HfNbCN (P3m1); DFT (PBE); electronic density of states near the Fermi level (within about 0.4 eV) 0.189 states/eV per atom
byströmite (MgSb2O6); PET-OMat-S (machine-learned potential); atomic volume 12 Å^3/atom [lab value: volume 10.97 Å³/atom (diffraction)]
AlCrNbC (No. 187), (11-20)-oriented surface, 6.0 Å film; r2SCAN meta-GGA; net magnetic moment μ 0.5 μ_B/atom
cubic InN, (110)-oriented surface, 10.7 Å film; DFT (PBE); mean NN distance 2.146 Å; slab thickness between the outermost nuclei 9.037 Å; minimum nearest-neighbour distance 2.084 Å
KAgSb2S4 (C2), (100) surface, 13.6 Å film; DFT (PBEsol); E_surf 0.1 J m⁻²
Sc2Ba3O6 (No. 139), (101)-oriented surface, 12.1 Å film; DFT (PBEsol); E_surf 0.7 J m⁻²
β-Ga2Se3 (Cc), (010) surface, 17.5 Å film; PBE0@PBE; E_vac − E_CBM 3.4 eV
CdMg2ZnO4 (Pm); DFT (PBEsol); average distance between Zn and its 4 nearest neighbours 2.011 Å; average distance between Mg and its 4 nearest neighbours 1.979 Å
GeSi7 (No. 146), neutral missing germanium atom, 32-atom cell, Si-rich; DFT (PBE) (remark: doubtful: it includes the strain energy of another functional's geometry); defect formation energy 2.7 eV
cassiterite (SnO2), (110)-oriented surface, 10.1 Å film; HSE06@PBE; theoretical E_gap 2.2 eV [lab value: SnO2 (P42/mnm): band gap 3.5 eV (n-type electrode)]
Al2Ga4InSb7 (No. 1), neutral aluminum-on-antimony antisite defect (site 5 of 7), 28-atom cell; DFT (PBE); average outward displacement of the defect's nearest neighbors -0.121 Å; maximum host-atom displacement 0.158 Å
PbSb2Te4 (No. 166), two-dimensional (2D) nanosheet, 1 layer; r2SCAN+rVV10; E_vac − E_CBM 4.3 eV